Calculated properties

DFT-r2SCAN run on GeCu2O4 [#15], vanadium-on-Ge substitution, 1 in every 4 substituted finished: lattice constant a = 7.896 Å, cell parameter along the b axis = 7.892 Å, lattice constant c = 6.293 Å, average of the 4 shortest interatomic distances from the doping site = 1.738 Å, volumetric strain based on volume per atom = 0.662 %
BLYP run on V5Ba5O14 [#164], Lu-on-Ba substitution (9-fold site), 1 in every 5 substituted (remark: doubtful: it includes the strain energy of another functional's geometry) finished: ΔE_sub = 1.39 eV
r²SCAN+D3(BJ)-ATM run on NbVO4(001) [#88], t_film = 10.1 Å finished: largest local spin magnetic moment μ_spin = 1.613 μ_B
DFT (LDA) run on VMo3Se8 [#44], neutral O at an interstitial site, periodic cell with 24 atoms finished: mean density of states in a window of roughly ±0.4 eV centred on E_F = 0.150 states/eV per atom
DFT-PBEsol run on cadmium silicon diphosphide chalcopyrite(110), t_film = 18.0 Å finished: calculated band-gap energy = 1.06 eV [experiment: bulk CdSiP2 (I-42d): band gap 2.2 eV]
r²SCAN+SOC run on SnGe [#8], neutral Ge vacancy (next to 2 Ge and 2 Sn), periodic cell with 36 atoms finished: mean density of states in a window of roughly ±0.4 eV centred on E_F = 0.217 states/eV per atom
DFT-HSE06 run on PbBa3O5 [#215] finished: formation energy = -2.08 eV/atom
r²SCAN-L run on SnFe2Ba3O9 [#123], neutral Ba vacancy (site 1 of 2), 30-atom host supercell, chemical potentials taken from the elemental phases (remark: doubtful: it includes the strain energy of another functional's geometry) finished: formation enthalpy = 8.29 eV
DFT-r2SCAN run on antimony thiophosphate [#20] finished: hole conductivity effective mass (directional harmonic mean) = 0.936 m_e
SevenNet-l3i5 (machine-learned potential) run on AlAg3 [#12], Ga-on-Al substitution, 1 in every 8 substituted finished: ΔE_sub = 0.15 eV
DFT-HSE06 run on PdTeI [P42/mmc], (001) surface, 5.6 Å film (remark: doubtful: it includes the strain energy of another functional's geometry) finished: surface energy σ = 0.20 J m⁻²
r²SCAN+SOC run on Au4RhBa8 [#166], In-on-Au substitution (site 1 of 2), 1 in every 8 substituted (remark: doubtful: it includes the strain energy of another functional's geometry) finished: ΔE_sub = 0.99 eV
DFT-HSE06 run on InSc2N, (10-10)-oriented film, roughly 14 angstroms thick, using the ordered phase's crystallographic axes, outermost indium atoms replaced by thallium finished: work function φ = 3.33 eV
DFT-PBEsol run on In3PSb2 [#164], S-on-P substitution, 1 in every 4 substituted finished: mean density of states in a window of roughly ±0.4 eV centred on E_F = 0.476 states/eV per atom
HISS run on Hf6CN2(11-20) [#162], t_film = 11.1 Å finished: work function φ = 3.30 eV
DFT-PBEsol run on chalcopyrite cadmium silicon diarsenide, Mo-on-Cd substitution, dopant: Mo, 10% finished: calculated widest band gap in the vicinity of the Fermi level = 0.318 eV, calculated occupied-unoccupied gap = 0.318 eV [experiment: undoped CdSiAs2 (I-42d): band gap 1.6 eV]
PBEsol+DMFT run on tetragonal Ru2Ge3 finished: largest screened d-shell local moment in the paramagnetic phase = 0.024 μ_B, largest instantaneous d-shell moment m_inst = 1.459 μ_B
MACE-MPA-0 (machine-learned potential) run on PdLa4SeSO [#2] finished: bulk modulus B_0 = 69 GPa
DFT-HSE06 run on RhCa2F8(001) [#12], t_film = 8.5 Å finished: surface energy σ = 0.41 J m⁻²
DFT-HSE06 run on Ti3Ta2NbRu6 [P4mm], Zr substituting for Ta (site 2 of 2), 1 in 4 (remark: doubtful: it includes the strain energy of another functional's geometry) finished: ΔE_sub = -0.72 eV
DFT-r2SCAN run on rock-salt stannous telluride [#225], Rh-on-Sn substitution, 1 in every 16 substituted finished: lattice constant a = 6.305 Å, average of the 6 shortest interatomic distances from the doping site = 2.835 Å, volumetric strain based on volume per atom = -3.117 %
optB88-vdW run on NiCo2W [#123], neutral W-on-Ni antisite defect, 32-atom host supercell, chemical potentials taken from the elemental phases (remark: doubtful: it includes the strain energy of another functional's geometry) finished: formation enthalpy = 1.34 eV
DFT (LDA) run on Pd3PtTe4Se4 [#8] finished: calculated band-gap energy = 0.00 eV
DFT-PBEsol run on BaZnO2 [Pna21] finished: calculated band-gap energy = 2.24 eV